Simulation summary

With r2SCAN, we obtain for body-centered orthorhombic BeH2 a static dielectric constant ε0 of 4.4.

With r2SCAN and HSE06, we obtain for GdMoO4F [P21/c] a static dielectric constant ε0 of 10.2.

Calculations on β-TeO3 with r2SCAN yield a static dielectric constant ε0 of 12.7.

Calculations on double perovskite Ca2MgWO6 with r2SCAN yield a static dielectric constant ε0 of 19.2. Experimentally, it has a static permittivity of 18.37 (polycrystal, microwave dielectric measurement).

Calculations on cubic RbY3F10 (rubidium yttrium fluoride) [Fm-3m] with r2SCAN yield a static dielectric constant ε0 of 8.3.

Calculations on rhombohedral LiGdSe2 (lithium gadolinium selenide) [R-3m] with r2SCAN and PBEsol yield a static dielectric constant ε0 of 20.9.

With r2SCAN and r2SCAN+rVV10, we obtain for orthorhombic BaY2Te4 (barium yttrium telluride) [Pnma] a static dielectric constant ε0 of 14.9.

With r2SCAN, we obtain for hexagonal MgS (magnesium sulfide) [P63mc] a static dielectric constant ε0 of 6.3. Measurements on MgS (rock salt, Fm-3m) find a static permittivity of 11.

With r2SCAN+U and HSE06, we obtain for monoclinic FeAlCrO4 (iron aluminum chromium oxide) [C2/c] a static dielectric constant ε0 of 12.9.

With r2SCAN and r2SCAN+rVV10, we obtain for rhombohedral Ba2SeS [R-3m] a static dielectric constant ε0 of 12.3.

Calculations on CuU3O10 [P-1] with r2SCAN and HSE06 yield a static dielectric constant ε0 of 12.8.

Calculations on trigonal BiCoSeO6 [P-31c] with r2SCAN+U yield a static dielectric constant ε0 of 26.2.